## B1 TaC, +1.6% (001) biaxial strain
MACE-MPA-0 (machine-learned potential) results
cell volume per atom: 11.4 Å³/atom
observed: unstrained TaC (Fm-3m): volume 11.04 Å³/atom (diffraction)

## zinc-blende CdS in F-43m, at 2 GPa
DFT-PBEsol results
B_0: 71 GPa
observed: CdS (wurtzite, P63mc) at ambient pressure: bulk modulus 62.6 GPa

## InGaN2 in P-4m2
DFT-PBE results
calculated minimum direct energy gap: 0.368 eV
observed: In0.5Ga0.5N (alloy, wurtzite, P63mc): band gap 1.75 eV (film, 295 K, optical absorption)

## O3-NaRhO2
DFT-PBEsol results
B_0: 129 GPa